Computed values

HISS run on AgZn₂AlTe₄ [I-42m] finished: bulk modulus K = 50 GPa
SevenNet-l3i5 (machine-learned potential) run on Na₂Ga₂SeTe₃ [C2] finished: bulk modulus K = 21 GPa
DFT (LDA) run on NbRh2Al3 [P4/mmm] finished: bulk modulus K = 196 GPa
DFT (LDA) run on MgCdO₂ [I-42d] finished: bulk modulus K = 123 GPa
DFT (PBEsol) run on Hf₄AuSiC₂ [P-6m2] finished: bulk modulus K = 173 GPa
PET-MAD-S 1.6 (machine-learned potential) run on Be₂Sn₂P₃Sb [C2] finished: bulk modulus K = 68 GPa
DFT (PBEsol) run on SrCu₂Al [R-3m] finished: bulk modulus K = 58 GPa
DFT (PBEsol) run on HfZrGe₂As₂ [P4mm] finished: bulk modulus K = 124 GPa
PET-OMAD-S (machine-learned potential) run on NiCuSb₂ [P-3m1] finished: bulk modulus K = 96 GPa
HSE06+D3(BJ) run on ZnThBr₆ [C2/m] finished: bulk modulus K = 21 GPa
DFT (PBEsol) run on PdAuSb2 [P-3m1] finished: bulk modulus K = 107 GPa
SOGGA run on MgNi2Ga [P4/mmm] finished: bulk modulus K = 139 GPa
GAM run on CaTlO₆Br [P312] finished: bulk modulus K = 80 GPa
PET-MAD-S 1.6 (machine-learned potential) run on HfTaCS [P-6m2] finished: bulk modulus K = 183 GPa
DFT (r2SCAN) run on PbZn2CdSe2Te2 [Cm] finished: bulk modulus K = 31 GPa
DFT (LDA) run on AgCd₂InO₄ [I-42m] finished: bulk modulus K = 122 GPa
DFT (r2SCAN) run on VWRhAg [Pmmm] finished: bulk modulus K = 236 GPa
DFT (r2SCAN) run on Ag₂Te [P2₁2₁2₁] finished: bulk modulus K = 56 GPa; vs observed: Ag2Te (monoclinic beta-Ag2Te, P21/c): bulk modulus 66.48 GPa (powder, 300 K, high-pressure XRD)
SevenNet-0 (machine-learned potential) run on Cs₂K₂ZnBiP [R3m] finished: bulk modulus K = 11 GPa
DFT (PBEsol) run on CuIn₄ [Pm-3m] finished: bulk modulus K = 47 GPa
PET-OMat-S (machine-learned potential) run on MgYScPt₂ [I-4m2] finished: bulk modulus K = 95 GPa
HSEsol run on Mg4SSeTe2 [Cm] finished: bulk modulus K = 45 GPa
DFT (PBEsol) run on InGaB₂N₄ [I-42m] finished: bulk modulus K = 239 GPa
HISS run on Fr₂MoOCl₅ [I4mm] finished: bulk modulus K = 9 GPa